Calculated properties

Ca2AlBiO6 (I4/m) by HSE => calculated band-gap energy 3.05 eV
magnesium scandium aluminum telluride MgScAlTe$_{4}$ (I$\bar{4}$), -1% uniaxial deformation along [110] by HSE => calculated band-gap energy 2.10 eV
Pb$_{4}$SnSe$_{2}$Te$_{3}$ (Imm2) by HSE => calculated band-gap energy 0.74 eV
Mo2CrRuN4 (P-3m1), P-3m1 order with 18% unlike pairs by rMS-RPBEl => calculated band-gap energy 0.00 eV
intermetallic MgLuCu$_{2}$ (Amm2) by HSE => calculated band-gap energy 0.00 eV
uranium nickel germanide UNi$_{2}$Ge$_{2}$ (I4/mmm), (100)-plane biaxial strain: +3% by HSE => calculated band-gap energy 0.00 eV; vs lab value: unstrained UNi2Ge2 (ThCr2Si2 type, I4/mmm): band gap = 0 eV (a metal, no gap)
C$_{6}$HF$_{2}$N$_{3}$O$_{6}$ (C2) by PBE0 => calculated band-gap energy 5.00 eV
ZrTiSe4 (P2/m) by vdW-DF => calculated band-gap energy 0.00 eV
intermetallic CaAuLi$_{3}$ (I4mm) by HSE12+SOC => calculated band-gap energy 0.00 eV
Tl$_{2}$CdSiS$_{4}$ (I$\bar{4}$2m), using the Tl$_{2}$CdGeS$_{4}$ cell parameters by r²SCAN => calculated band-gap energy 1.46 eV
Sn$_{2}$N$_{2}$Se (P6$_{3}$/mmc) by r²SCAN => calculated band-gap energy 0.00 eV
magnesium carbide MgC$_{2}$ (P4$_{2}$/mnm), (110)-plane biaxial strain: -0.75% by HSE => calculated band-gap energy 3.73 eV
Mg3Y4Co2 (P2/m), +1.5% uniaxial strain along [100], other dimensions held by LDA => calculated band-gap energy 0.00 eV
Hf$_{2}$N$_{2}$Se (P6$_{3}$/mmc) by DD-PBE0 => calculated band-gap energy 1.22 eV
CdSnBi2 (Fm-3m), at 1.5 GPa by HSE => calculated band-gap energy 0.00 eV
NaVF3 (Imma) by r²SCAN => calculated band-gap energy 1.06 eV
bismuth indium oxide BiInO$_{3}$ (Pna2$_{1}$), biaxially strained by +2.25% in the (100) plane, cell otherwise fixed by GGA-PBEsol => calculated band-gap energy 2.84 eV
Hf3S5Te (P3m1), +3% shear strain between [11-20] and [0001] by r2SCAN+D3(BJ) => calculated band-gap energy 0.00 eV
PbMg2ZnTe4 (Pmm2) by MS1 => calculated band-gap energy 1.20 eV
calcium iridium indium germanide Ca$_{2}$Ir$_{4}$InGe$_{3}$ (P$\bar{4}$m2), -3.6% uniaxial deformation along [001] by HSE => calculated band-gap energy 0.00 eV
Ga$_{5}$P$_{2}$As$_{3}$ (I$\bar{4}$m2), using the In$_{5}$P$_{2}$As$_{3}$ cell parameters by r²SCAN => calculated band-gap energy 0.00 eV; vs lab value: unstrained GaAs0.6P0.4 (alloy, F-43m): band gap = 1.91 eV (300 K)
Y5Ti3N8 (R-3m), +1.6% uniaxial strain along [1-100], other dimensions held by HSE => calculated band-gap energy 0.00 eV
intermetallic LiAu$_{5}$ (P2/m) by r²SCAN => calculated band-gap energy 0.00 eV
AlGaSSe$_{2}$ (Pmm2) by PBEsol0 => calculated band-gap energy 3.70 eV
C$_{18}$H$_{10}$Cl$_{2}$ (P$\bar{1}$) by GW (G₀W₀@PBE) => calculated band-gap energy 2.60 eV
hafnium indium gallium nitride Hf$_{6}$InGaN (P3m1) by r²SCAN => calculated band-gap energy 0.00 eV
palladium gold fluoride PdAu$_{2}$F$_{5}$ (C2/m), +2% uniaxial deformation along [100] by r2SCAN+D3(BJ) => calculated band-gap energy 0.00 eV
InAl$_{4}$As$_{4}$Sb (R3m), (0001)-plane biaxial strain: -0.5% by HSE => calculated band-gap energy 1.33 eV
intermetallic Nb$_{7}$Ru (Im$\bar{3}$m), +1.5% uniaxial deformation along [001] by HISS => calculated band-gap energy 0.00 eV
intermetallic Nb$_{2}$Ta$_{3}$Mo$_{4}$ (P$\bar{3}$m1), using the Nb$_{2}$W$_{3}$Mo$_{4}$ cell parameters by HSE => calculated band-gap energy 0.00 eV
Cu2ZnSiSe4 (Pmn21), at 1.5 GPa by HSE12 => calculated band-gap energy 2.16 eV; vs lab value: Cu2ZnSiSe4 (orthorhombic, wurtzite-derived, Pmn21) at ambient pressure: band gap = 2.2 eV
hafnium zirconium tantalum sulfide HfZrTaS$_{6}$, free-standing 2D crystal by GGA-PBEsol => calculated band-gap energy 0.00 eV